Mg5Cd3S8 (P-4) / SevenNet-0 (machine-learned potential) / elastic constant C44: 28.17 GPa
InGaAl2O6 (R3), -1.5% uniaxial strain along [11-20] / SevenNet-0+D3(BJ) (machine-learned potential) / volume: 9.7 Å³ per atom
LaCsSi4 (Pmmm) / PBEsol / formation energy: -0.26 eV per atom
Mg2AsBr (R-3m), +0.5% (10-10) biaxial strain / PBE / lattice constant c: 19.83 Å / density: 3.605 g/cm³ / mean distance to the nearest neighbour: 2.743 Å / shortest distance from As to its first shell of neighbours: 2.645 Å / longest distance from As to its first shell of neighbours: 2.649 Å / strain normal to the (10-10) plane: -0.580 %
Ca3BN3 (P4/mmm), +0.75% strain applied along the [100] axis / PET-OMat-S (machine-learned potential) / volume: 14.9 Å³ per atom; vs experiment: unstrained Ca3BN3 (P4/mmm): volume 14.78 Å³/atom (diffraction)
Mg2CaAs2 (P-3m1) / PBE / computed smallest direct gap: 1.549 eV
Pt2GeSi (Pmc21) / PET-OMAD-S (machine-learned potential) / formation energy: -0.61 eV per atom
BaSrTi2O6 (R3m), +0.75% biaxial strain in the (0001) plane / PW91 / computed band gap: 2.16 eV; vs experiment: Ba0.5Sr0.5TiO3 (alloy, Pm-3m): optical gap 3.96 eV (film)
GaFeO2Br2, 2D sheet / HSE06 / largest spin moment on one atom: 4.091 μB
In2NSb (P3m1) / PBE+D3 / density of states within about 0.2 eV of the Fermi level: 0.358 states/eV per atom
Ti3WS3Se5 (Pm), +2.25% (001) biaxial strain / optB86b-vdW / computed band gap: 0.00 eV
ZrVN2 (P4/mmm) / LDA / magnetic moment: 0.17 μB per atom
zinc-blende SiGe (F-43m) / r2SCAN / formation energy: 0.02 eV per atom
K2CaTiO4 (Pmm2) / vdW-DF-C09 (remark: doubtful) / hole mass (harmonic mean over directions): 1.899 m_e
Cs2PtC2 (P-3m1) / PBE / formation energy: -0.14 eV per atom
rock-salt SiC / r2SCAN / density of states within about 0.2 eV of the Fermi level: 0.099 states/eV per atom / shear modulus (Hill average): 246.0 GPa / Young's modulus (Hill average): 562.6 GPa / elastic constant C11: 433.8 GPa / elastic constant C12: 177.5 GPa / elastic constant C44: 380.1 GPa; vs experiment: SiC (6H, P63mc): Young's modulus 450 GPa (approximate value); SiC (phase not stated): shear modulus 181 GPa (sublimed, 3.157 g/cm3)
ZrGe2Si3N8 (C2) / LDA / computed band gap: 1.85 eV
Ti3VO8 (Cmmm), +1.2% biaxial strain in the (100) plane / PBEsol / magnetic moment: 0.08 μB per atom
Nb2RbO5 (Cmmm) / r2SCAN / lattice constant a: 4.145 Å / lattice constant b: 12.52 Å / lattice constant c: 3.933 Å / density: 5.716 g/cm³ / mean distance to the nearest neighbour: 2.109 Å / shortest distance from Nb to its first shell of neighbours: 1.966 Å
ZnSr3O4 (Pm-3m) / MACE-MPA-0+D3(BJ) (machine-learned potential) / longitudinal speed of sound in a polycrystal: 5.968 km/s / transverse speed of sound in a polycrystal: 3.524 km/s / elastic Debye temperature: 465.0 K
AlGa2ScO6 (R3) / LDA / volume: 9.6 Å³ per atom
NiAs-type CrTe / PBE (remark: not the ground state) / density: 6.768 g/cm³ / mean distance to the nearest neighbour: 2.810 Å / lattice constant a: 4.109 Å / lattice constant c: 6.026 Å / mean distance from the Cr site to its 8 nearest neighbours: 2.861 Å; vs experiment: a = 3.98, c = 6.21 Å (NiAs type (B8))
TiSi2O6 (C2), +2% uniaxial strain along [010] / LAK (remark: doubtful) / electron effective mass: 6.49 electron masses
AlB5As6 (Amm2) / PBE+D3(BJ) / density: 3.902 g/cm³ / mean distance to the nearest neighbour: 1.984 Å / lattice constant a: 7.105 Å / lattice constant b: 3.461 Å / lattice constant c: 18.36 Å / mean distance from the As site to its first shell of neighbours: 1.981 Å
3R-WS2 / PBE+D3(BJ) / lattice constant a: 3.157 Å / lattice constant c: 18.11 Å / density: 7.904 g/cm³ / mean distance to the nearest neighbour: 2.407 Å; vs experiment: a = 3.158, c = 18.49 Å (3R), density 7.73 g/cm³ (3R)
CoK2SiO4 (Pc) / r2SCAN / computed gap between filled and empty bands at the mesh's k-points, which can be wider than the band gap (0 if under 0.1 eV): 2.10 eV
TiZr3O6Te2 (Pm), -0.8% (010) biaxial strain / r2SCAN / longest distance from Te to its first shell of neighbours: 2.894 Å
CdNiCl4 (C2/m), +2.4% uniaxial strain along [010], other dimensions held / rVV10 (remark: without LO-TO splitting) / highest zone-center phonon: 236 cm⁻¹
SrPSe3 (P21/c), (001) plane strained biaxially by +1.5%, remaining dimensions unchanged / PET-MAD-S 1.6 (machine-learned potential) / energy relative to the unstrained cell: 2.355 meV/atom / mean in-plane stress, positive in tension: 0.878 GPa
W2SeTe3 (Pm), +3% uniaxial deformation along [010], cell otherwise fixed / LDA / density of states within about 0.4 eV of the Fermi level: 0.279 states/eV per atom
CdS (P63mc) / HSE06@PBE / computed band gap: 1.94 eV; vs experiment: CdS (sphalerite, F-43m): band gap 2.4 eV
InAgCs2Cl6 double perovskite, external pressure of 1.5 GPa / revPBE / volume: 30.2 Å³ per atom; vs experiment: InAgCs2Cl6 (Fm-3m) at ambient pressure: volume 28.68 Å³/atom (213 K, diffraction)